DFT results

r2SCAN gives Lu2ReAl [Fm-3m, cubic] a net magnetic moment μ of 0.00 μ_B/atom.
optB86b-vdW predicts that LuInS2 [R-3m, rhombohedral] has a net magnetic moment μ of 0.00 μ_B/atom.
derived from G0W0@r²SCAN (with r²SCAN's spin-orbit coupling added) gives BaHgTeS [Cmc21, orthorhombic] a calculated absolute offset from 1.7 eV of the G₀W₀ energy gap E_g including spin-orbit interaction of 0.13 eV.
r2SCAN gives yttrium indium oxide [R-3, rhombohedral] an atomic volume of 13.6 Å3/atom. As measured, YInO3 (P63cm) has a volume of 13.86 Å³/atom (diffraction).
r2SCAN gives CaGa2F6 [P21/c] a net magnetic moment μ of 0.00 μ_B/atom.
r2SCAN gives ThZn4 [I4/mmm] a ρ of 8.87 g/cm^3, an energy above the lowest-energy combination of other phases of -38 meV/atom, an atomisation energy per atom of 2.70 eV atom⁻¹ and a DOS at E_F of 0.42 per eV per atom.
PBEsol, at 300 K with vibrations gives Y2Zn17 [R-3m, rhombohedral] a finite-temperature volume V at room temperature (DFT-PBEsol, vibrations included) of 15.44 Å3/atom. As measured, Y2Zn17 (R-3m) has a volume of 16.07 Å³/atom (diffraction).
r2SCAN predicts that Li2ScTl [Fm-3m] has a ρ of 6.14 g/cm^3, an energy above the lowest-energy combination of other phases of 29 meV/atom, an atomisation energy per atom of 2.57 eV atom⁻¹ and a DOS at E_F of 0.22 per eV per atom.